Computed values

orthorhombic ordered TaAs0.5P0.5 [Imm2, orthorhombic] by PET-MAD-S 1.6 (machine-learned potential) => cell volume per atom 17 A^3/atom
monoclinic Mn2Fe3Pt3Ni4 [Pm, monoclinic] by PBEsol => mean Fe–neighbor distance (12 nearest neighbors) 2.588 angstrom, mean Mn–neighbor distance (12 nearest neighbors) 2.594 angstrom
Ba2CaF6 [P-3m1] by PBEsol (remark: without LO-TO splitting) => maximum zone-center phonon frequency (no LO-TO splitting) 376 cm^-1
SnSTe [F-43m] by PBEsol => electronic density of states near the Fermi level (within about 0.4 eV) 0.329 states/eV per atom
trigonal PdTeSe [P3m1, trigonal], Br on the Se site, substituted fraction x = 1/9 by PBE => energy of substitution 0.0 eV
diamond cubic silicon [Fd-3m, cubic] by rSCAN => cell volume per atom 20 A^3/atom; vs experimental value: volume 20.02 Å³/atom (298 K, diffraction)
Ga4Te2SeS, sheet by HSE06 (remark: doubtful) => electron affinity χ 3.5 eV
In2AlP2As [Imm2], (010) surface, 12.4 Å film by rev-vdW-DF2 (remark: doubtful: it includes the strain energy of another functional's geometry) => surface energy 0.8 J/m²
r-boron nitride [R3m, rhombohedral], nanosheet, 1L nanosheet by HSE06 => computed min. direct gap 6.090 eV; vs experimental value: BN (hexagonal (layered), P63/mmc): smallest direct gap 6.42 eV (film, 300 K, photocurrent excitation spectroscopy)
TiGeSi [Imm2], (010) surface, 7.0 Å film by vdW-DF-C09 => workfunction 4.2 eV
zinc-blende AlP [F-43m], (110) surface, 9.7 Å film by r²SCAN => computed min. direct gap 1.601 eV; vs experimental value: bulk AlP (zincblende, F-43m): smallest direct gap 3.62 eV (300 K, excitonic gap, photoluminescence)
rhombohedral ordered Ga0.8Al0.2Sb(11-20) surface [R3m, rhombohedral], slab thickness = 8.7 Å by PET-MAD-S 1.6 (machine-learned potential) => surface energy 0.6 J/m²
rhombohedral ScAlIn2O6 [R3, rhombohedral] by MACE-MPA-0 (machine-learned potential) => Debye temperature (elastic) 542.2 K
WS2 [P63/mmc], sheet, 1 layer by PBE+D3(BJ) => IP 5.7 eV; vs experimental value: WS2 (R3m): ionisation energy 5.74 eV (film, 1 layer)
orthorhombic RbCd3HgAs3 [Pmm2, orthorhombic] by PBE => cell volume per atom 28 A^3/atom
Ga2O3 [P-1], neutral O vacancy (site 1 of 3), 30-atom cell, Ga-rich by PET-OMat-S (machine-learned potential) => formation energy E_f 0.8 eV
In6Te5S, sheet by PBEsol (remark: doubtful) => electron affinity χ 3.9 eV
cubic BaSrTiZrO6 [F-43m, cubic], N on the O site, N doping level: 8.33% by PBEsol => total spin moment ms of the cell 0.999 μB
zinc-blende gallium arsenide [F-43m, cubic], neutral As on the Ga site, 54-atom host supercell by PBEsol+D3(BJ) => computed HOMO-LUMO energy gap ΔEHL 0.000 eV
monoclinic K4Na4AsPCl2 [Pm, monoclinic] by WC => mixing energy relative to K2Na2PCl and K2Na2AsCl in the Pmn21 structure 0.467 meV atom⁻¹
rhombohedral CsCrS2(11-20) surface [R-3m, rhombohedral], slab thickness = 3.7 Å by r²SCAN => workfunction 3.1 eV
monoclinic ordered W0.25Mo0.75(100) surface [C2/m, monoclinic], slab thickness = 4.4 Å by rev-vdW-DF2 => workfunction 4.8 eV
L10 PtZn(110) surface [P4/mmm, tetragonal], slab thickness = 10.2 Å by PET-OMAD-S (machine-learned potential) => surface energy 1.7 J/m²
orthorhombic GeSi2(010) surface [Imm2, orthorhombic], slab thickness 5.9 Å, H-passivated by HSE06@PBE => electron affinity χ 3.1 eV
HfZr3O8 [I-42m] by r²SCAN => CBM effective mass 0.84 m_0
trigonal ordered Mg0.25Zn0.75O [P3m1, trigonal] by PBE+D3(BJ) => computed min. direct gap 1.404 eV; vs experimental value: Mg0.25Zn0.75O (alloy, P63mc): band gap 3.83 eV (film, optical absorption)
L12 Pd3Fe(111) surface [Pm-3m, cubic], slab thickness = 11.0 Å by r²SCAN => net spin moment 1.1 μB per atom
rhombohedral Sn2Ge2SSe3 [R3m, rhombohedral], neutral Sn on the S site, 32-atom cell, chemical potentials of the pure elements by PBE => formation energy E_f 2.0 eV
rhombohedral GaAlO3 [R-3, rhombohedral], Hg on the Ga site, substituted fraction x = 1/8 by PBE => total spin moment ms of the cell 1 μB, max. atomic spin moment ms 0.136 μB
orthorhombic SnHfO4 [Cmmm, orthorhombic], neutral O monovacancy (next to 2 Hf and 1 Sn), 24-atom cell, chemical potentials of the pure elements by PBEsol (remark: doubtful) => formation energy E_f 4.8 eV
1T-hafnium disulfide [P-3m1, trigonal], nanosheet, number of layers: 2 by PBEsol => CBM effective mass 0.43 m_0
cubic CdZnAl4O8 [F-43m, cubic], In on the Cd site, substituted fraction x = 1/4 by PBE => unit-cell edge length a 8.353 angstrom, average bond length at the dopant site (4 nearest neighbors) 2.057 angstrom, relative variation of the volume per atom 0.570 %